## Nb₃CrC₄ (Pm-3m, cubic)
PBEsol results
average volume per atom: 10.6 Å3/atom

## MgCu₂GeSe₄ (I-42m, tetragonal), under uniaxial strain of -3% in the [001] direction
PBEsol results
remark: doubtful: the gap is so narrow that the bands may be crossed or inverted
calculated bandgap energy: 0.11 eV

## zinc-blende CdS, +2% (111) biaxial strain
WC results
average volume per atom: 25.4 Å3/atom
observed: unstrained CdS (F-43m): volume = 24.81 Å³/atom (diffraction)

## BiSbAlS4Br (Cm), -2.4% biaxial strain in the (001) plane
HSE06+D3(BJ) results
calculated bandgap energy: 2.02 eV

## Tl₃BO₃ (P6₃/m, hexagonal)
PBEsol results
total (electronic + ionic) dielectric constant: 14.0

## AgHg₂InSe₄ (I-42m, tetragonal), -1% (001) biaxial strain
PBEsol results
strain-induced change in total energy: 0.696 meV per atom
mean biaxial stress (tension positive): -0.381 GPa

## TiTa₂Ru₅Al₂ (P4/mmm, tetragonal)
PBEsol results
enthalpy of formation: -0.62 eV per atom

## ZnPbF₆ (R-3, rhombohedral)
optB88-vdW results
average volume per atom: 13.6 Å3/atom
observed: volume = 13.86 Å³/atom (diffraction)

## L12 MnNi₃ (Pm-3m, cubic), under uniaxial strain of +1% in the [110] direction
r2SCAN results
average volume per atom: 11.2 Å3/atom
observed: unstrained MnNi3 (Pm-3m): volume = 11.60 Å³/atom (diffraction)

## GeAlSbSe (P3m1, trigonal)
rVV10 results
lowest zone-center optical phonon frequency (negative if imaginary): 53.29 cm^-1

## Hf₂Nb₃N₄ (P-3m1, trigonal)
OFR2 results
average DOS within approximately ±0.2 eV of the Fermi level: 0.345 states/eV per atom

## BeZn₃Te₄ (P-43m, cubic), +1.5% biaxial strain parallel to (111), zero out-of-plane strain
r2SCAN results
total (electronic + ionic) dielectric constant: 10.3